Crystal  Symmetry  Case  Functional  Remark  Atomic volume [Å3/atom]  experimental value
In7As3Sb4  R3m  -  PET-MAD-S 1.6+D3(BJ) (machine-learned potential)  -  32  -
YMn2GeSi  I4mm  -  vdW-DF  -  17  -
SrTiPt  P4/nmm  -  LAK  -  26  -
GaP2  Pa-3  -  HSE12s  -  18  -
InCuS2  P3m1  -  LDA  -  18  InCuS2 (I-42d): volume 21.22 Å³/atom (diffraction)
SrCaAu2Ag2  C2/m  -  PBEsol  -  23  -
RbO2Cl  Cmcm  -  r2SCAN  -  20  -
Zr2Mo  P-3m1  -  PBEsol  -  19  -
Na2CuAs  Cmcm  -1% uniaxial strain along [001]  r2SCAN  -  21  -
CrNi4  I4/m  -  optB88-vdW  -  11  -
H3OI  R3m  -  rVV10  doubtful: it relaxed to a cell whose proportions differ from the given one's by over 8%  16  -
fluorite calcium difluoride  -  -  AM05  -  13  volume 13.58 Å³/atom (diffraction)
Ta4Au  Fmmm  -2% biaxial strain in the (010) plane  PBEsol  -  17  -
Pt4AuCuSn2  Amm2  -  SevenNet-l3i5 (machine-learned potential)  -  17  -
RuRhGa2  P4/mmm  -  HSE06  -  13  -
MgPt  P4/mmm  -  r2SCAN  -  15  -
Hg4CdS5  I-4m2  -  PET-OMAD-S (machine-learned potential)  -  25  -
fluorite-type nickel disilicide  -  biaxial ε∥ = +2.4%, (111) plane  LDA  -  13  unstrained NiSi2 (Fm-3m): volume 13.17 Å³/atom (diffraction)
ZrV2B6  P6/mmm  -  PBEsol  -  9  -
NaCl-type baria  -  under uniaxial strain of +0.8% in the [001] direction  rigid-ion Morse (force field)  -  21  -
beta-cristobalite silicon(IV) oxide  I-42d  -  BEEF-vdW  -  15  SiO2 (P3221): volume 12.54 Å³/atom (diffraction)
Ba4SbI2Cl3  Cm  -  r2SCAN  -  44  -
diplatinum silicide  I4/mmm  under uniaxial strain of -1% in the [001] direction  PBEsol  -  15  unstrained Pt2Si (I4/mmm): volume 15.49 Å³/atom (diffraction)
LiSnH  P21/m  -  r2SCAN  -  17  -